Formula & Symmetry & Theory & Cell volume per atom [Å³/atom] & measured \\
\hline
CsYTe$_3$O$_8$ & R$\bar{3}$ & SCAN & 17 & volume 17.48 Å³/atom (298 K, diffraction) \\
PbCl2-type ThS2 & Pnma & PET-OMat (a learned potential that was trained on PBE), at its own relaxed structure and not DFT's & 23 & volume 22.25 Å³/atom (diffraction) \\
Tl2TeBr6 & P4/mnc & HSE & 36 & volume 33.10 Å³/atom (diffraction) \\
Y5Si3 & P63/mcm & GGA-PBEsol & 24 & - \\
Tl$_2$Hg$_3$Se$_4$ & C2/c & r²SCAN & 29 & volume 27.26 Å³/atom (293 K, diffraction) \\
NaVSi2O6 & C2/c & AM05 & 11 & volume 10.67 Å³/atom (diffraction) \\
alpha-MnS & Fm-3m & OFR2 & 16 & volume 17.82 Å³/atom (diffraction) \\
rhombohedral Zn$_2$GeO$_4$ & - & PBE+D3 & 14 & volume 13.41 Å³/atom (diffraction) \\